Computed values

Compound	Space group	Case	Method	Result	experiment
theta-Al2O3	C2/m	(100) surface, 5.8 Å film	PBE+D4	electron affinity 2.75 eV	Al2O3 (phase not stated): electron affinity = 1 eV
Sc5Si3	P63/mcm	-	DFT (r2SCAN)	a-axis lattice constant 7.896 Å; c-axis length 5.840 Å	a = 7.861, c = 5.812 Å (cell quoted from ICSD entry 23932)